Simulation summary

PbSnP2 [R3m] was studied in r2SCAN+rVV10, where its theoretical band gap equals 0.6 eV.
Nb₂AsP [No. 8] (uniaxial strain ∥ [100]: -4.5%) was studied in r²SCAN, where its lattice parameter a equals 11.55 Å, its b-axis lattice constant equals 3.425 Å, its c equals 10.32 Å, its density equals 7.400 g/cc, its average distance from each atom to its closest neighbor equals 2.536 Å and its minimum first-shell distance around Nb equals 2.478 Å.
A two-dimensional (2D) nanosheet of MoSe₂ (molybdenum diselenide) (+1.2% in-plane uniaxial strain perpendicular to the shortest lattice vector) was studied in LDA, where its E_vac − E_VBM equals 5.4 eV.
Hf3VN4 [Pm-3m] (on the lattice of Hf3TiN4) was studied in GGA-PBEsol (remark: doubtful), where its spin polarization around the Fermi energy equals 25.86 %.
Within LDA, GeSiO₄ [No. 31] is found to have a theoretical minimum direct band gap of 2.832 eV.
Ba₂ZrTiO₆ [No. 99] was studied in HSE06 (remark: doubtful: the cell may not be fully relaxed), where its theoretical minimum direct band gap equals 3.523 eV.
Within rigid-ion Morse (force field), Zn₄SnSiO₈ [No. 82] is found to have a VRH shear modulus G of 33.08 GPa, a Hill Young's modulus EH of 90.96 GPa, an elastic constant C11 of 139.4 GPa, an elastic constant C12 of 100.3 GPa, an elastic constant C13 of 115.1 GPa and an elastic constant C33 of 163.8 GPa.
Within MACE-MPA-0 (machine-learned potential), ScVSi2 [Pmma] is found to have a VRH shear modulus G of 14.80 GPa, a Hill Young's modulus EH of 42.48 GPa, a Poisson's ratio (Hill) of 0.435, a longitudinal sound velocity vl (polycrystalline) of 5.517 km/s, a vt (polycrystal) of 1.871 km/s and a Debye temperature ΘD from the average sound velocity of 257.3 K.
Within GGA-PBEsol, CuZnAlSb₂ [No. 47] is found to have a theoretical band gap of 0.0 eV.
Within PET-OMat-S (machine-learned potential), MoSi2-type Au₂Al (uniaxial strain ∥ [001]: -1%) (remark: without LO-TO splitting) is found to have a top zone-centre optical mode of 177 cm^-1.
ZrMoO₂ [No. 174] was studied in GGA-PBE, where its cell volume per atom equals 12 A^3/atom.
A two-dimensional (2D) nanosheet of GeBi₂Te₄ (uniaxially strained in-plane by +1%, normal to a shortest lattice vector, remaining dimensions unchanged) was studied in HSE06@PBE (remark: doubtful), where its CBM depth below vacuum equals 4.2 eV.
Within GGA-PBEsol, InGaO₃ [No. 8] (+1.6% [001] uniaxial strain, lateral dimensions fixed) (remark: doubtful) is found to have a harmonic mean of the directional hole effective masses of 2.295 mₑ.
Within GGA-PBEsol, GaBNP [No. 156] is found to have an E_f of -0.5 eV/atom.
Experimentally, Ga3AlN4 (alloy, P63mc) has a band gap of 3.95 eV (film, 106 nm, 300 K, spectroscopic ellipsometry). Ga₃AlN₄ [No. 156] was studied in PBE0@PBE, where its theoretical minimum direct band gap equals 4.143 eV.
Measurements on unstrained CdIn2Te4 (I-4) find a band gap of 1.2 eV (295 K, photocurrent spectroscopy). defect chalcopyrite cadmium indium telluride (uniaxial strain ∥ [001]: +0.8%) was studied in GGA-PBEsol, where its theoretical band gap equals 0.8 eV.